Simulation summary

When MoCu3 in P63/mmc, #194 is calculated with DFT (PBEsol), the ΔHf is 0.34 eV atom⁻¹.
We ran HSE06 hybrid DFT on Ag6TaNbS8 in P-4m2, #115 and found that its ΔHf is -0.59 eV atom⁻¹.
We ran DFT (PBEsol) on Ba2MnWO6 in I4/mmm, #139 (remark: not the ground state) and found that its ΔHf is -2.53 eV atom⁻¹.
When Ni3ZnAl2 in P4/mmm, #123 is calculated with DFT (PBEsol), the ΔHf is -0.54 eV atom⁻¹.
We ran r2SCAN meta-GGA on Lu2CoCuO6 in R-3 and found that its ΔHf is -2.38 eV atom⁻¹.
In the lab, Ni3S4 (Fd-3m) shows a formation enthalpy of -301.1 kJ/mol (298.15 K, assessed value in thermochemical tables). We ran r2SCAN+rVV10 on Ni3S4 in R-3m and found that its ΔHf is -0.37 eV atom⁻¹.
We ran TM on CdGeO3 in R-3c (remark: doubtful: it includes the strain energy of another functional's geometry) and found that its ΔHf is -1.53 eV atom⁻¹.
We ran PET-MAD-S 1.6 (machine-learned potential) on Hg3ZnS2Se2 in Cmm2, #35 and found that its ΔHf is -0.40 eV atom⁻¹.